We ran DFT-PBE on Al3PAs2 (P3m1) and found that its mean electron mass is 0.32 m_e.

We ran DFT-r2SCAN on ordered PbZr0.5Ti0.5O3 (Pmm2) ((001) biaxial strain, ε = -1%) (remark: doubtful) and found that its hole mass (harmonic mean over directions) is 0.547 m_e.

We ran DFT-PBEsol on AgIn (P4/mmm) (remark: without LO-TO splitting) and found that its top optical phonon is 127 cm-1.

We ran DFT-PBEsol on AgCuAl2 (P3m1) and found that its resistivity times mean free path, ρλ (along c) is 11.90 10⁻¹⁶ Ω m².

We ran DFT-PBEsol on MnTe (manganese telluride) (P63/mmc) (remark: doubtful) and found that its lattice constant c is 6.190 Å and its longest distance from Mn to its first shell of neighbours is 3.095 Å. When it is measured, a = 4.132, c = 6.712 Å (NiAs type).

When LaGdV2O6 (P4/mmm) is calculated with vdW-DF-cx+U (remark: not the ground state; doubtful), the density of states within about 0.2 eV of the Fermi level is 0.637 states/eV per atom and the spin polarisation near the Fermi level is 49.31 %.

When CdSnTe2 (P4mm) is calculated with rev-vdW-DF2 (remark: doubtful), the mean Fermi velocity is 4.518 10⁵ m/s.

When Mn3Ir (P63/mmc) ((11-20) biaxial strain, ε = +1.6%) is calculated with DFT-PBEsol, the density of states within about 0.2 eV of the Fermi level is 1.107 states/eV per atom, the energy relative to the unstrained cell is 10.81 meV/atom and the mean in-plane stress, positive in tension is 9.508 GPa.

We ran WC on KAgO (F-43m) and found that its lowest optical phonon at the zone centre (negative if imaginary) is 107.2 cm⁻¹.

When PtCuSn2 (P-3m1) is calculated with PET-OMAD-S (machine-learned potential), the energy of formation is -0.35 eV/atom.

When ordered BaZr0.5Ti0.5O3 (Pmm2) (at a pressure of 6 GPa) is calculated with DFT-PBEsol, the volume is 13.3 Å³/atom.

When Mg14SnSb (Amm2) (-1.6% biaxial strain in the (001) plane) is calculated with PET-OMat-S (machine-learned potential), the energy relative to the unstrained cell is 2.645 meV/atom and the mean in-plane stress, positive in tension is -1.159 GPa.

When W2MoSnS8 (P-6m2) is calculated with rev-vdW-DF2, the energy of formation is -0.72 eV/atom.

When Pb3SnTi2O9 (Cmmm) is calculated with DFT-r2SCAN, the computed band gap is 2.73 eV.

When HgTe (mercury telluride) (F-43m) is calculated with DFT-PBEsol, the volume is 34.5 Å³/atom. Experiment gives it a volume of 33.50 Å³/atom (diffraction).

When CaZrO3 (calcium zirconate) (Cm) ((010) biaxial strain, ε = -0.8%) is calculated with MACE-MPA-0 (machine-learned potential), the volume is 13.4 Å³/atom. Experimentally, unstrained CaZrO3 (Pm-3m) has a volume of 12.99 Å³/atom (diffraction).

When ordered Ge0.25Si0.75 (P-4m2) ((100) in-plane biaxial strain of +2%, no out-of-plane cell relaxation) is calculated with DFT-PBEsol, the computed band gap is 0.19 eV.

We ran DFT (LDA) on NiNb2S5 (Cmcm) and found that its density of states within about 0.4 eV of the Fermi level is 0.285 states/eV per atom.

When t-tellurium ((0001) biaxial strain, ε = -2%) is calculated with PBE+D3(BJ), the lowest optical phonon at the zone centre (negative if imaginary) is 78.76 cm⁻¹.

When TiAl3O6 (R3) is calculated with MACE-MPA-0 (machine-learned potential), the elastic constant C44 is 99.53 GPa.

We ran DFT-PBE on ZrNb3N4 (R-3m) and found that its lattice constant a is 3.161 Å, its lattice constant c is 30.77 Å, its density is 7.968 g/cm³, its mean distance to the nearest neighbour is 2.221 Å, its shortest distance from Nb to its first shell of neighbours is 2.206 Å and its longest distance from Nb to its first shell of neighbours is 2.228 Å.

When NbPO5 (C2/c) is calculated with DFT-HSE06, the computed band gap is 4.31 eV.

We ran TPSS on a sheet of InS (+1.5% uniaxial strain in its plane, at right angles to a shortest lattice vector) and found that its electron affinity is 4.35 eV.

When ZrTi4Nb3N8 (R3m) (ε_[0001] = +3%, uniaxial) is calculated with DFT (LDA), the lattice constant a is 2.995 Å, the lattice constant c is 61.53 Å, the density is 7.017 g/cm³, the mean distance to the nearest neighbour is 2.129 Å, the shortest distance from N to its first shell of neighbours is 2.087 Å and the longest distance from N to its first shell of neighbours is 2.244 Å.

We ran DFT-PBE on Ba2MgF6 (P-3m1) (lattice fixed to that of Pb2MgF6) and found that its mean distance to the nearest neighbour is 2.322 Å and its mean distance from the Ba site to its 8 nearest neighbours is 2.595 Å.

When Cu3NbO4 (P-43m) is calculated with DFT-PBEsol, the energy of formation is -0.94 eV/atom.

When ferroelectric LiTaO3 (R3c) (+2.4% biaxial strain in the (11-20) plane) is calculated with DFT-PBEsol, the mean electron mass is 0.79 m_e.

When Rh3Ge (Pm-3m) (lattice fixed to that of Pd3Ge) is calculated with DFT-PBE, the bulk modulus is 153 GPa.

We ran RPBE on BaSrHf2O6 (Amm2) (remark: doubtful) and found that its energy of formation is -3.37 eV/atom.

We ran DFT-PBE on CaCO3 (Pnma) (+1% biaxial strain in the (010) plane) and found that its longest distance from C to its first shell of neighbours is 1.303 Å and its strain normal to the (010) plane is -0.711 %.

We ran DFT-r2SCAN on rhombohedral iron(III) fluoride (R-3c) and found that its volume is 12.5 Å³/atom. In experiments on it, the volume is 12.98 Å³/atom (diffraction).

We ran DFT-PBEsol on HfPtSi4 (Amm2) and found that its density of states within about 0.2 eV of the Fermi level is 0.476 states/eV per atom.